Simulation summary

PET-MAD-S 1.6 (machine-learned potential) gives Mo2RuIr5Al4 [I4/mmm] (+1.6% uniaxial strain along [100]) a lowest Γ-point phonon frequency excluding acoustic modes (imaginary reported as negative) of -111.7 cm-1.

r2SCAN+rVV10 gives cubic Fe3Ge [No. 223] a DOS within ~0.4 eV of EF of 0.426 states/eV per atom, a spin polarisation in the vicinity of the Fermi level of -37.05 % and a largest on-site spin moment of 2.802 μB. Experiment gives Fe3Ge (Pm-3m) an ordered moment of 2.2 μB (for Fe, magnetization and Mossbauer spectroscopy).

rev-vdW-DF2 gives HfTi2In [Pmmm] a heat of formation of -0.12 eV atom⁻¹.

DFT (r2SCAN) gives beta-ZnMoO4 (-1.5% biaxial strain in the (100) plane) a lowest Γ-point phonon frequency excluding acoustic modes (imaginary reported as negative) of 97.75 cm-1.

r2SCAN+D3(BJ)-ATM predicts that orthorhombic InSbS3 [No. 36] (+2.4% uniaxial strain along [010]) has a cell volume per atom of 24.4 Å3/atom.

r2SCAN+D3(BJ)-ATM gives cubic Pt2CuZn [No. 225] a cell volume per atom of 13.6 Å3/atom.

SG4 gives monoclinic La2AgSn3 [No. 8] a heat of formation of -0.72 eV atom⁻¹.

DD-r2SCANH gives monoclinic LiNb3O8 [No. 8] a computed Eg of 4.63 eV. In experiments on LiNb3O8 (P21/c), the band gap is 3.71 eV (powder, diffuse reflectance).

r2SCAN+rVV10 predicts that trigonal BaZnOS [No. 156] has a cell volume per atom of 21.1 Å3/atom. In the lab, BaZnOS (Cmcm) shows a volume of 19.47 Å³/atom (240 K, diffraction).

PET-MAD-S 1.6 (machine-learned potential) predicts that tetragonal LaGa6Zn [No. 123] has a second-order elastic constant C44 of 43.73 GPa and an isotropic Poisson ratio (VRH) of 0.339.

GW (G₀W₀@HSE06) gives monoclinic Sn2PtS4Se2 [No. 12] (-0.5% biaxial strain in the (100) plane) a computed direct band gap of 2.268 eV.

PBE0-1/3 gives cubic Cs2O [No. 225] a computed direct band gap of 4.314 eV. In experiments on Cs2O (R-3m), the smallest direct gap is 2.2 eV (powder, 4.2 K, optical absorption).